| Crystal | Space group | System | experiment | Method | Remark | Result |
|---|---|---|---|---|---|---|
| SrHg2Ge2 | I4/mmm | on the lattice of SrHg2In2 | - | DFT-r2SCAN | - | density of electronic states g(E) within roughly 0.2 eV on either side of the Fermi level 0.308 states/eV per atom |
| potassium indium selenide KInSe₂ | P3̄m1, #164 | - | KInSe2 (C2/c): optical gap = 2.71 eV (at an unstated temperature, from a Tauc plot of absorption, on a film) | r²SCAN+D3(BJ) | - | computed direct band gap 1.975 eV |
| LuWN3 | P21/m | - | - | PET-MAD-S 1.6 (machine-learned potential) | without LO-TO splitting | maximum zone-center phonon frequency (no LO-TO splitting) 911 cm⁻¹ |
| ordered Hf₀.₅Zr₀.₅TaSe₄ | C2/m, #12 | - | - | r²SCAN+D3(BJ) | - | formation energy -1.2 eV/atom |
| CdHg3SSe3 | Pm | - | - | PET-MAD-S 1.6 (machine-learned potential) | - | G_H 13.53 GPa; Young's modulus E in the Hill approximation 37.15 GPa; largest normal-mode wavenumber at the simulation cell's Brillouin-zone center 247.7 cm⁻¹; enthalpy of mixing ΔH_mix from the Pm end members Cd₄SSe₃ and Hg₄SSe₃ 1.627 meV atom⁻¹; Poisson's ratio (Voigt–Reuss–Hill average) 0.373; longitudinal sound velocity v_l (polycrystalline) 3.058 km s⁻¹ |
| HfNb3CN3 | P3m1 | on the lattice of HfZr3CN3 | - | HISS+SOC | - | computed electronic band gap 0.0 eV |
| RbCd₂BO₃BrCl | R3, #146 | - | - | optB86b-vdW | - | cell volume per atom 26 A^3/atom |
| ScZrZn₂ intermetallic | Fm3̄m, #225 | - | - | DFT-HSE06 | - | formation energy -0.3 eV/atom |
| calcium niobium vanadium oxide CaNbVO₆ | Cm, #8 | - | - | DFT-PBEsol | - | average high-frequency dielectric constant 4.845; directionally averaged long-wavelength refractive index 2.201 |
| vacancy-ordered double perovskite Cs₂TeCl₆ | Fm3̄m, #225 | - | density = 3.51 g/cm³ (cubic), a = 10.447 Å (cubic, X-ray diffraction) | DFT-r2SCAN | - | theoretical density 3.433 g/cm³; average nearest-neighbor distance 2.816 Å; a 10.55 Å; average distance from Cl to the nearest atom 2.555 Å |
| Au2AsPO8 | C2 | - | - | r²SCAN+D3(BJ)-ATM | - | average high-frequency dielectric constant 4.000; directionally averaged long-wavelength refractive index 2.000 |
| indium manganese gallium fluoride InMnGaF₆ | P312, #149 | +3% (0001) biaxial strain, out-of-plane dimension fixed | - | DFT-PBEsol | doubtful: two programs disagree under PBEsol | computed electronic band gap 2.3 eV |
| CdPbSeTe | P3m1, #156 | 3 GPa | - | PET-OMat-S+D3(BJ) (machine-learned potential) | - | lowest zone-centre optic mode frequency (negative when imaginary) 18.53 cm⁻¹ |
| gold copper gallium telluride AuCuGa₂Te₄ | I4̄2m, #121 | - | - | DFT-r2SCAN | - | formation energy -0.3 eV/atom |
| Y₃ScAu₄ intermetallic | P4/mmm, #123 | - | - | DFT-PBEsol | - | elastic tensor component C33 149.9 GPa; elastic tensor component C44 39.63 GPa; Poisson's ratio (Voigt–Reuss–Hill average) 0.333; longitudinal sound velocity v_l (polycrystalline) 3.779 km s⁻¹; transverse wave speed c_T in a polycrystalline solid 1.893 km s⁻¹; Θ_D (elastic) 227.4 K |
| cadmium mercury telluride Cd₂HgTe₃ | Cmc2₁, #36 | - | - | DFT-HSE06 | - | computed direct band gap 1.014 eV |
| CuAu-ordered Ga₀.₅Al₀.₅As | - | 8 GPa | - | DFT-HSE06 | - | computed electronic band gap 2.0 eV |
| FrCdCl3 | Pm-3m | +0.75% shear strain between [110] and [001] | - | DFT-PBEsol | without LO-TO splitting | maximum zone-center phonon frequency (no LO-TO splitting) 228 cm⁻¹ |
| platinum silver antimonide Pt₆AgSb | Fm3̄m, #225 | constrained to the Pt₆CuSb lattice | - | r²SCAN+D3(BJ) | - | computed electronic band gap 0.0 eV |
| IrPt₂Ni intermetallic | Pmmm, #47 | - | - | PET-OMat-S (machine-learned potential) | - | G_H 88.91 GPa; Young's modulus E in the Hill approximation 238.6 GPa; Poisson's ratio (Voigt–Reuss–Hill average) 0.342; longitudinal sound velocity v_l (polycrystalline) 4.449 km s⁻¹; transverse wave speed c_T in a polycrystalline solid 2.180 km s⁻¹; Θ_D (elastic) 300.8 K |
| barium indium oxide Ba₃In₄O₉ | R32, #155 | - | - | DFT-PBEsol | - | average high-frequency dielectric constant 4.834; directionally averaged long-wavelength refractive index 2.199; birefringence n_∥ − n_⊥ relative to the optic axis 0.045 |
| rubidium niobium oxide RbNbO₃ | R3m, #160 | - | - | DFT-HSE06 | - | computed direct band gap 4.864 eV |
| CaMn₂Sn₂ intermetallic | I4/mmm, #139 | - | - | PET-OMat-S (machine-learned potential) | - | cell volume per atom 23 A^3/atom |
| LuAlCO | R-3m | - | - | DFT-PBEsol | - | Θ_D (elastic) 553.7 K |
| ordered Mg₀.₇₅Cd₀.₂₅Te₀.₅S₀.₅ | Cmm2, #35 | - | - | vdW-DF3-opt2 | - | directional harmonic mean hole mass ⟨1/m_h*⟩⁻¹ 0.474 m_0; largest normal-mode wavenumber at the simulation cell's Brillouin-zone center 309.8 cm⁻¹; enthalpy of mixing ΔH_mix from the P4̄3m end members Mg₃CdTe₄ and Mg₃CdS₄ 44.33 meV atom⁻¹ |
| PbSi₄C₅ | I4̄m2, #119 | - | - | DFT-PBEsol | - | electron effective mass 0.32 m_0 |
| ordered Mg₀.₅Hg₀.₅S | R3m, #160 | - | - | evGW@r²SCAN | - | computed direct band gap 1.974 eV |
| lanthanum platinum telluride LaPtTe | P6̄m2, #187 | - | - | PET-OMat-S (machine-learned potential) | - | G_H 27.99 GPa; Young's modulus E in the Hill approximation 75.50 GPa; elastic tensor component C11 140.2 GPa; elastic tensor component C12 98.63 GPa; elastic tensor component C13 50.25 GPa; elastic tensor component C33 102.1 GPa |
| nickel gallium antimonide Ni₂GaSb | P6̄m2, #187 | - | - | r²SCAN+rVV10 | - | density of electronic states g(E) within roughly 0.2 eV on either side of the Fermi level 0.493 states/eV per atom; Fermi velocity averaged over the Fermi surface 6.783 10⁵ m/s |
| ordered Mg₀.₂₅Hg₀.₇₅S₀.₅Te₀.₅ | R3m, #160 | - | - | DFT-PBEsol | - | bulk modulus B 46 GPa |
| AlLaSn intermetallic | P4/nmm, #129 | - | - | DFT-r2SCAN | - | cell volume per atom 27 A^3/atom |
| manganese silicide Mn₃Si | Pm3̄m, #221 | - | Mn3Si (Fm-3m): volume = 11.67 Å³/atom (diffraction) | DFT-PBEsol | - | cell volume per atom 11 A^3/atom |